crystal	space group	case	theory	atomic volume [Å^3/atom]	experiment
C15 CaAl2	Fd-3m	at 1 GPa	CHGNet 0.3.0 (machine-learned potential)	21.0	CaAl2 (Fd-3m) at ambient pressure: volume = 21.49 Å³/atom (diffraction)